Computed values

Within hybrid DFT (HSE06), ordered In₀.₄Ga₀.₆P (Cm, no. 8) (-1.2% uniaxial strain parallel to [010]) is found to have a volume per atom of 22 Å³/atom.
Within DFT (PBEsol), TaFeGa₅ (P4/mmm, no. 123) is found to have a volume per atom of 15 Å³/atom.
ordered In₀.₅Ga₀.₅Sb (R3m, no. 160) was studied in CHGNet 0.3.0 (machine-learned potential), where its volume per atom equals 33 Å³/atom.
Within DFT (r2SCAN), Pt₇Al (Fm-3m, no. 225) (+2% uniaxial strain parallel to [111]) is found to have a volume per atom of 15 Å³/atom.
Mg₂LaRh (Cmcm, no. 63) was studied in DFT (PBEsol), where its volume per atom equals 22 Å³/atom.
Within MEAM (force field), MnFeNi₆ (P4/mmm, no. 123) is found to have a volume per atom of 11 Å³/atom.
Within MACE-MPA-0+D3(BJ) (machine-learned potential), Ba₄HfSn₂RuO₁₂ (R-3m, no. 166) is found to have a volume per atom of 15 Å³/atom.
Within PET-OMAD-S (machine-learned potential), Zr₂Cu₃AgSn₄ (C222, no. 21) is found to have a volume per atom of 19 Å³/atom.
HfTaV2C4 (C2/m) (+4.5% uniaxial strain along [100]) was studied in PET-MAD-S 1.6 (machine-learned potential), where its volume per atom equals 11 Å³/atom.
Within MACE-MPA-0 (machine-learned potential), U₂N₂S (P-3m1, no. 164) is found to have a volume per atom of 16 Å³/atom.
Experimentally, ZrMo2O8 (C2/c) has a volume of 13.00 Å³/atom (diffraction). Within HSE06+D3(BJ), ZrMo2O8 (P-3m1) is found to have a volume per atom of 15 Å³/atom.
Within PET-MAD-S 1.6 (machine-learned potential), Zn3N2 (Fmmm) (-2.4% uniaxial strain along [001]) is found to have a volume per atom of 11 Å³/atom.
Ti₄C₂AsSe (P-6m2, no. 187) was studied in DFT (PBEsol), where its volume per atom equals 13 Å³/atom.
Nb₃Mo₂Ru (Cmmm, no. 65) was studied in DFT (PBEsol), where its volume per atom equals 16 Å³/atom.
Within DFT-LDA, PO₂ (I4₁/amd, no. 141) is found to have a volume per atom of 10 Å³/atom.
Ag₂InGaTe₄ (I-42m, no. 121) was studied in hybrid DFT (HSE06), where its volume per atom equals 32 Å³/atom.
In the lab, unstrained AlAsO4 (P3121) shows a volume of 13.68 Å³/atom (diffraction). Within DFT (r2SCAN), AlAsO4 (C2221) (-3% biaxial strain in the (001) plane) is found to have a volume per atom of 14 Å³/atom.
Within DFT (r2SCAN), La₃In₄Ge₂ (C2/m, no. 12) (-3% biaxial strain parallel to (001)) is found to have a volume per atom of 26 Å³/atom.
Li₂MgY₃S₆ (C2/m, no. 12) was studied in DFT (r2SCAN), where its volume per atom equals 20 Å³/atom.
Within DFT (PBEsol), Ti₃Pd₂Ni₂P₄ (Pm, no. 6) is found to have a volume per atom of 14 Å³/atom.
Within DFT (PBEsol), ordered Si₁.₅Ge₀.₅C₃ (Cm, no. 8) (+1.2% uniaxial strain parallel to [100]) is found to have a volume per atom of 10 Å³/atom.
Li₈Se₃SO₁₆ (P2, no. 3) was studied in DFT (r2SCAN), where its volume per atom equals 12 Å³/atom.
Au₂HgSiSe₃Te (Cm, no. 8) was studied in PET-MAD-S 1.6 (machine-learned potential) (remark: doubtful: it relaxed to a cell whose proportions differ from the given one's by over 8%), where its volume per atom equals 27 Å³/atom.
Within DFT (r2SCAN), Hg₃ZnSTe₃ (R3m, no. 160) is found to have a volume per atom of 31 Å³/atom.
Rb₂Ag₂ZrSe₄ (C222, no. 21) was studied in hybrid DFT (HSE06), where its volume per atom equals 31 Å³/atom.
Mn₄SiC₂As (P-6m2, no. 187) was studied in DFT (PBEsol) (remark: not the ground state), where its volume per atom equals 10 Å³/atom.
HfAl₂F₈ (C2/m, no. 12) (+2% biaxial strain parallel to (010)) was studied in DFT (PBEsol), where its volume per atom equals 14 Å³/atom.
Experiment gives Sb2Se2Te (R3m) a volume of 28.79 Å³/atom (diffraction). Sb2Se2Te (R-3m) was studied in DFT-LDA, where its volume per atom equals 27 Å³/atom.
Within DFT (r2SCAN), Hf₄Nb₄Mo (I4/mmm, no. 139) (-1.2% uniaxial strain parallel to [100]) is found to have a volume per atom of 19 Å³/atom.
Within hybrid DFT (HSE06), Ba₃SrGe₂O₆ (P-3m1, no. 164) (+1% biaxial strain parallel to (10-10)) is found to have a volume per atom of 19 Å³/atom.
ScBi₃Sb₂Te₉ (P3m1, no. 156) was studied in rev-vdW-DF2, where its volume per atom equals 33 Å³/atom.
AuAs3O6 (P2/m) was studied in SevenNet-l3i5+D3(BJ) (machine-learned potential) (remark: doubtful: it relaxed to a cell whose proportions differ from the given one's by over 8%), where its volume per atom equals 14 Å³/atom.